At the PW91 level, SnSi3 [Fmm2, no. 42] shows a formation energy of 0.2 eV/atom.
According to PBEsol, the (110) surface of NaScHgCd [P4mm] (7.4 Å film) has a surface energy of 0.8 J/m2.
According to PBEsol, the (11-20) surface of HfZrN2 [P-6m2] (4.7 Å film) has a work function of 3.8 eV.
At the LDA level, a thin film exposing the (010) face of MgIn2 (approximately 9 Å in thickness, {001}-oriented in the parent tetragonal frame, aluminum in place of the outermost indium) shows a density of states within about 0.2 eV of the Fermi level of 0.451 states/eV per atom.
At the r²SCAN level, a (10-10) film of Ti (about 13 Å thick) shows a density of states within about 0.2 eV of the Fermi level of 1.101 states/eV per atom.
At the HSE06 level, the (001) surface of tellurium dioxide (TeO2) [P43212, no. 96] (film 5.6 angstroms in thickness) shows an ionization potential of 6.7 eV.
According to PBE+D3(BJ), an isolated sheet of Mg2SnBr6 [C2/m, no. 12] (1L) has a mean distance to the nearest neighbour of 2.717 Å, a height between the outermost atoms of 3.333 Å, a lattice constant a of 3.925 Å and a lattice constant b of 21.09 Å.
At the WC level, the (001) surface of γ-TiCu [P4/nmm] (5.8 Å film) (remark: doubtful: it includes the strain energy of another functional's geometry) shows a surface energy of 2.9 J/m2.
At the PET-OMAD-S (machine-learned potential) level, AuCu2Sn [Cmcm, no. 63] shows a shear modulus (Hill average) of 24.15 GPa and a Young's modulus (Hill average) of 67.39 GPa.
At the MACE-MPA-0 (machine-learned potential) level, InGaScAlO6 [Cm, no. 8] shows a bulk modulus of 141 GPa.
At the HSE03 level, zirconium silicon telluride (ZrSiTe) [P4/nmm, no. 129] shows a calculated band gap of 0.0 eV.
At the PBE level, the Pt2CdSn(11-20) surface [P-6m2, no. 187] (film 4.1 angstroms in thickness) shows a work function of 4.5 eV.
Experimentally, bulk LuAl3 (Pm-3m) has a band gap of 0 eV (a metal, no gap). At the LDA level, the (0001) surface of LuAl3 [P63/mmc] (9.2 Å film) shows a calculated band gap of 0.0 eV.
In experiments on AlN (wurtzite, P63mc), the electron affinity is 1.9 eV (298 K). At the PBE+D2 level, the (11-20) surface of aluminum nitride (AlN) (film 9.3 angstroms in thickness) shows an electron affinity of 2.8 eV.
At the PBE level, Li on a lattice site (Li_Ag) in elemental silver (Ag) (dopant: Li, 3.7%) shows a lattice constant a of 4.140 Å, a mean distance from the doped site to its 12 nearest neighbours of 2.908 Å and a change in volume per atom of -0.688 %.
At the HSE06 level, a neutral Ge-on-Sn antisite (Ge_Sn) (next to 3 Ge and 1 Sn) in SnGe3 [P1, no. 1] (periodic cell with 24 atoms) shows a calculated gap between filled and empty levels of 0.000 eV.
At the SevenNet-l3i5 (machine-learned potential) level, Si2CGe [R3m, no. 160] shows a volume of 15 Å³/atom.
According to rev-vdW-DF2, Ti-site Hf (Hf_Ti) in TiTaTe4 [P-3m1, no. 164] (1/4 substitution) has a lattice constant a of 3.731 Å, a lattice constant c of 13.44 Å, a mean distance from the doped site to its 6 nearest neighbours of 2.835 Å and a change in volume per atom of 1.624 %.
At the WC level, palladium (Pd) (remark: doubtful) shows a density of states within about 0.4 eV of the Fermi level of 1.669 states/eV per atom.
According to r2SCAN+rVV10, a sheet of InGaS2 [P-3m1] (3 layers) has a hole mass (harmonic mean over directions) of 6.068 m_e.
According to LAK, the (110) surface of beta-HgS [F-43m] (10.4 Å film) (remark: doubtful: it includes the strain energy of another functional's geometry) has a surface energy of 0.3 J/m2.
At the PBEsol level, Ge2Si3 [P-1] shows a lattice constant a of 3.911 Å, a lattice constant b of 5.531 Å and a lattice constant c of 10.34 Å.
At the PBE+D3(BJ) level, Cl substituting for Se (site 1 of 4) in TiMoS2Se2 [P3m1] (1 in 12) (remark: doubtful) shows a density of states within about 0.4 eV of the Fermi level of 0.337 states/eV per atom.
According to PBE, the Mg2ZnSTe2(11-20) surface [P3m1, no. 156] (film 8.7 angstroms in thickness) has an electron affinity of 3.8 eV.
At the LDA level, TaAs [I41md] shows a volume of 17 Å³/atom.
Measurements on PbS (Fm-3m) find an ionisation energy of 5 eV (photoemission threshold). At the PBEsol level, the (110) surface of galena (lead(II) sulfide) [Fm-3m, no. 225] (film 12.5 angstroms in thickness) shows an ionization potential of 4.5 eV.
According to PBEsol, the (11-20) surface of HfTaN2 [P-6m2] (6.0 Å film) has a surface energy of 2.7 J/m2.
At the HSE06@PBE level, the neutral O vacancy (V_O) (site 5 of 6) in HfZr3O8 [Pmm2, no. 25] (periodic cell with 24 atoms) shows a calculated widest gap near the Fermi level of 3.403 eV and a calculated gap between filled and empty levels of 1.967 eV.
According to RPBE, the NiFe(001) surface [Cccm, no. 66] (film 8.7 angstroms in thickness) (remark: doubtful: it includes the strain energy of another functional's geometry) has a surface energy of 2.4 J/m2.
At the PBE level, PtHg2GaPb2 [R-3m, no. 166] shows a density of states within about 0.4 eV of the Fermi level of 0.375 states/eV per atom.
At the r²SCAN level, Cd3Zn3Se3Te2S [Cm] (remark: doubtful: it includes the strain energy of another functional's geometry) shows an energy of mixing from CdZnSeTe and CdZnSeS in the R3m structure of -2.859 meV/atom.
At the rev-vdW-DF2 level, an isolated sheet of boron arsenide (BAs) [P63/mmc, no. 194] (1L) shows a cleavage energy of 0.3 J/m2.